First-principles data

orthorhombic GeSe by r2SCAN+rVV10 → calculated bandgap energy 0.78 eV; vs experimental value: band gap = 1.1 eV (orthorhombic distorted rocksalt)
Al, (001) slab, d_slab = 10.0 Å by r2SCAN+D3(BJ) → calculated bandgap energy 0.00 eV; vs experimental value: bulk Al (Fm-3m): band gap = 0 eV (a metal, no gap)
rhombohedral ZnCdS2 (R3m), (11-20) slab, d_slab = 6.0 Å by PBE+D3(BJ) → calculated bandgap energy 2.21 eV
WSiC2 (R3m), (11-20) surface, 7.8 Å film by PBEsol → calculated bandgap energy 0.00 eV
orthorhombic GeS (Pnma), sheet, 3 layers by LDA (VWN) → calculated bandgap energy 1.26 eV; vs experimental value: GeS (Pnma): band gap = 1.6 eV (nanostructure, 60 layers, absorption edge)
Cs2MoTlF6 (Fm-3m), (110) surface, 13.5 Å film by HSE06@PBE → calculated bandgap energy 2.38 eV
orthorhombic SnAg2BaSe4 (I222) by PBE → calculated bandgap energy 0.19 eV; vs experimental value: band gap = 1.42 eV (orthorhombic)
ferroelectric NbLiO3 by GW (G₀W₀@PBE) → calculated bandgap energy 5.01 eV; vs experimental value: band gap = 4.0 eV (approximate value)
tetragonal AuCsI3 by HSE06@PBE → calculated bandgap energy 1.11 eV; vs experimental value: band gap = 1.31 eV (mixed-valence double perovskite, direct)
In3PAs2 (P3m1) by HSE06 → calculated bandgap energy 0.75 eV; vs experimental value: In3PAs2 (alloy, F-43m): band gap = 0.7 eV (0 K, transmission edge and photoluminescence)
monoclinic GeSi2N4 (P21/m), (010) slab, d_slab = 4.4 Å by PBE0@PBE → calculated bandgap energy 2.60 eV
orthorhombic Ga3PAs2 (Imm2), (010) slab, d_slab = 18.0 Å by r²SCAN → calculated bandgap energy 1.28 eV
Pb3C2Ge (P3m1), (11-20) surface, 6.0 Å film by PBE → calculated bandgap energy 0.00 eV
trigonal Ge3Si (P3m1), (11-20) slab, slab thickness 8.0 Å, H-passivated by HSE06 → calculated bandgap energy 2.06 eV
orthorhombic TiSi (Cmmm), (010) slab, d_slab = 10.5 Å by PW91 → calculated bandgap energy 0.00 eV; vs experimental value: bulk TiSi (Pnma): band gap = 0 eV (metallic, no gap)
AlSb (F-43m), (110) surface, 13.1 Å film by RPBE+D3 → calculated bandgap energy 0.67 eV; vs experimental value: bulk AlSb (zincblende, F-43m): band gap = 1.63 eV
orthorhombic Hg2Mg2Se3S (Fmm2) by GW (G₀W₀@PBE) → calculated bandgap energy 1.36 eV
rhombohedral SnPbSSe (R3m) by mBJ → calculated bandgap energy 0.24 eV
ZrSSe (P-3m1), sheet, 1 layer by PBE+D3(BJ) → calculated bandgap energy 0.62 eV; vs experimental value: ZrSSe (P-3m1): band gap = 1.46 eV (single crystal, n-type, approximate)
orthorhombic Ta2HfSi6 (C222), (001) slab, d_slab = 13.3 Å by r²SCAN → calculated bandgap energy 0.00 eV
SnGeO4 (P21/c) by LDA → calculated bandgap energy 0.44 eV
tetragonal ZrHfBa2O6 (P4/mmm) by HSE03 → calculated bandgap energy 4.52 eV
rhombohedral Pb2SSe (R-3m) by HSE06 → calculated bandgap energy 0.72 eV; vs experimental value: PbS0.5Se0.5 (alloy, Fm-3m): band gap = 0.33 eV (300 K)
Si-III by LAK → calculated bandgap energy 0.00 eV; vs experimental value: band gap = 0.03 eV (BC8, direct)
trigonal ZnMgO2 (P3m1), (11-20) slab, d_slab = 4.9 Å by PBE → calculated bandgap energy 2.28 eV; vs experimental value: Mg0.5Zn0.5O (alloy): band gap = 4.5 eV (film, metastable solid solution)
GaAlNP (P3m1) by HSE06 → calculated bandgap energy 0.27 eV
hexagonal BN (P-6m2), isolated sheet, thickness of 3 layers by r2SCAN+rVV10 → calculated bandgap energy 4.97 eV; vs experimental value: BN (P-6m2): optical gap = 6.1 eV (film, 1 layer, 10 K, deep-UV reflectance and photoluminescence)
monoclinic RhIr3 (C2/m), (010) slab, d_slab = 8.1 Å by LDA → calculated bandgap energy 0.00 eV
Sb3GaSe2S2Te2, isolated sheet by HSE06 → calculated bandgap energy 0.67 eV
corundum-type Ti2O3 (R-3c) by r²SCAN → calculated bandgap energy 0.00 eV; vs experimental value: band gap = 0.2 eV (corundum, approximate, semiconducting phase below 390 K)
rhombohedral ZnHgSeTe (R3m), (11-20) slab, d_slab = 4.4 Å by HSE06 → calculated bandgap energy 2.52 eV
2H-WTe2 (P63/mmc), sheet, 1 layer by PBE → calculated bandgap energy 1.13 eV; vs experimental value: WTe2 (1T', 6-layer polytype): band gap = 0.06 eV (quantum spin Hall monolayer on bilayer graphene/6H-SiC, ARPES)